[r2SCAN+D3(BJ)] eta-Hf3N2 [R-3m]: energy of formation = -1.7 eV/atom
[PBEsol] titanium vanadium palladium silicide (TiVPd2Si4) [#123]: energy of formation = -0.5 eV/atom
[PET-MAD-S 1.6+D3(BJ) (machine-learned potential)] Mg2SeTe [R3m]: energy of formation = -1.2 eV/atom
[SCAN] intermetallic InLaYAl [#216] (remark: doubtful: it includes the strain energy of another functional's geometry): energy of formation = -0.5 eV/atom
[r2SCAN+rVV10] Mg2Nb2Se7 [C2/m]: energy of formation = -0.8 eV/atom
[r2SCAN] intermetallic Cu8Ga [#139]: energy of formation = 0.0 eV/atom
[MACE-MPA-0 (machine-learned potential)] Ta2TiW3 [Cmmm]: energy of formation = 0.0 eV/atom
[PET-OMAD-S (machine-learned potential)] magnesium tin mercury selenide (MgSn2HgSe4) [#10]: energy of formation = -0.5 eV/atom
[optB86b-vdW] Pt5In [P-62m]: energy of formation = -0.2 eV/atom
[PBEsol] Mg3Au3Ge [R-3m]: energy of formation = -0.3 eV/atom
[MACE-MPA-0 (machine-learned potential)] WNi3MgZn [I4/mmm]: energy of formation = -0.1 eV/atom
[LDA] Cu2GeS2Se [#44]: energy of formation = -0.3 eV/atom
[PBEsol] Sn2Ge7Si [#1]: energy of formation = 0.0 eV/atom
[r2SCAN+SOC] zinc copper silicide (Zn4CuSi) [#123]: energy of formation = 0.1 eV/atom
[optB88-vdW] Ti3Al [P63/mmc]: energy of formation = -0.3 eV/atom; vs experiment: formation enthalpy = -96 kJ/mol
[PET-OMat-S (machine-learned potential)] HgZn3S2Se2 [Pmm2]: energy of formation = -0.6 eV/atom